Computed values

rhombohedral germanium(II) selenide (R3m, rhombohedral) by HSE06 hybrid DFT → calculated least direct gap 0.69 eV; vs experimental value: GeSe (orthorhombic layered, Pnma): smallest direct gap = 1.21 eV (300 K, photoreflectance)
K2NiS2 (Immm, orthorhombic) by HSE06 hybrid DFT → calculated least direct gap 3.06 eV
Na2Zn3O2Se2 (C2/c) by HSE06 hybrid DFT → calculated least direct gap 2.60 eV, calculated band gap with spin-orbit coupling 2.50 eV
Al5C3N (P63/mmc, hexagonal) by HSE06 hybrid DFT → calculated least direct gap 3.07 eV
CsGd2AlTa2O10 (P21/c, monoclinic) by HSE06 hybrid DFT → calculated least direct gap 4.96 eV
Ga2Si2O7 (P21/c) by r2SCANh → calculated least direct gap 5.28 eV, density 4.32 g/cm³, energy above competing phases 48 meV/atom
NiTc2O8 (P-3, trigonal) by r2SCANh → calculated least direct gap 3.84 eV, density 3.70 g/cm³, energy above competing phases -114 meV/atom
Na5AuO3 (Ibam) by HSE06 hybrid DFT → calculated least direct gap 3.45 eV, calculated band gap with spin-orbit coupling 3.27 eV